First-principles data

Compound & Space group & Case & Method & Remark & Result & experiment \\
\hline
NbSnS$_4$ & - & 2D sheet & LDA & - & density of states within about 0.2 eV of the Fermi level 0.474 states/eV per atom & - \\
VTi$_3$Si$_4$ & Pmmm, No. 47 & biaxially strained by +0.5% in the (001) plane & PBEsol & - & density of states within about 0.2 eV of the Fermi level 0.635 states/eV per atom; energy relative to the unstrained cell 0.506 meV/atom; mean in-plane stress, positive in tension 0.959 GPa & - \\
3R-GaSe & - & - & r2SCAN & - & hole mass (harmonic mean over directions) 0.317 m_e & GaSe (phase not stated): hole mass 0.5 m_e (density-of-states, approximate value, p-type, Hall constant) \\
InMo$_3$ & Fm-3m, No. 225 & - & PET-MAD-S 1.6 (machine-learned potential) & - & bulk modulus 205 GPa & - \\
matlockite-type CaHBr & - & biaxially strained by -1% in the (001) plane & SevenNet-l3i5+D3(BJ) (machine-learned potential) & - & volume 19.1 Å³/atom & unstrained CaHBr (P4/nmm): volume 19.62 Å³/atom (diffraction) \\
GeSi3O8 & Cmmm & +1.6% biaxial strain in the (001) plane, other dimensions held & PBEsol & - & computed band gap 3.51 eV & - \\
MnIr$_6$Ni$_5$ & P4/mmm, No. 123 & - & PBE & - & formation energy 0.00 eV/atom & - \\
antiperovskite La$_3$InN & - & biaxially strained by +2.4% in the (001) plane & WC & - & density of states within about 0.2 eV of the Fermi level 0.530 states/eV per atom & - \\
tetragonal BaNi2As2 & I4/mmm & +1.5% biaxial strain in the (001) plane & LDA & - & volume 18.9 Å³/atom & - \\
SnGe$_2$Si$_3$N$_8$ & Pm, No. 6 & - & LDA & - & electron effective mass 0.39 m_e & - \\
Mg2TeS & P4/mmm & - & PBEsol & - & elastic constant C33 127.9 GPa; elastic constant C44 36.25 GPa; Poisson's ratio (Hill average) 0.221; longitudinal speed of sound in a polycrystal 5.447 km/s; transverse speed of sound in a polycrystal 3.259 km/s; elastic Debye temperature 381.4 K & - \\
La$_2$YTaO$_7$ & Cmmm, No. 65 & - & revTPSS & - & computed band gap 3.34 eV & - \\
BaCaHfTiO6 & I-4 & -4.5% biaxial strain in the (001) plane & MACE-MPA-0 (machine-learned potential) & - & volume 12.5 Å³/atom & - \\
HfMoN$_2$ & P-6m2, No. 187 & - & PBEsol & - & density of states within about 0.2 eV of the Fermi level 0.610 states/eV per atom; mean Fermi velocity 2.933 10⁵ m/s & - \\
Hf$_2$CoP$_2$ & P6$_3$/mmc, No. 194 & - & PBE & - & lattice constant a 3.799 Å; lattice constant c 12.49 Å & - \\
LiAlZr2Se6 & Pmm2 & external pressure of 2 GPa & PBEsol & - & density 4.502 g/cm³; mean distance to the nearest neighbour 2.442 Å; mean distance from the Al site to its 4 nearest neighbours 2.398 Å & - \\
NaCl-type CdS & - & relaxed from the rocksalt structure & PBE & doubtful: it includes the strain energy of another functional's geometry & energy relative to the zinc blende structure 135.9 meV/atom & - \\
SiSn & R3m, No. 160 & - & PBEsol & doubtful: the gap is so narrow that the bands may be inverted & electron effective mass 0.12 m_e & - \\
TiNbN$_2$ & P4/mmm, No. 123 & - & PBE & - & density of states within about 0.2 eV of the Fermi level 0.467 states/eV per atom; mean Fermi velocity 7.604 10⁵ m/s & - \\
Co$_3$RuSi$_8$ & Cmmm, No. 65 & at 4 gigapascals & CHGNet 0.3.0 (machine-learned potential) & - & volume 13.2 Å³/atom & - \\
HfNi$_6$Al & P4/mmm, No. 123 & - & MACE-MPA-0 (machine-learned potential) & - & volume 12.1 Å³/atom & - \\
CaAl$_2$HfO$_6$ & Imm2, No. 44 & - & SevenNet-l3i5 (machine-learned potential) & - & volume 10.1 Å³/atom & - \\
HgMgSeTe & R3m, No. 160 & - & PBEsol & - & volume 30.5 Å³/atom & - \\
Zn$_4$SSe$_2$Te & P3m1, No. 156 & - & GW (G₀W₀@PBE) & - & computed smallest direct gap 1.215 eV & - \\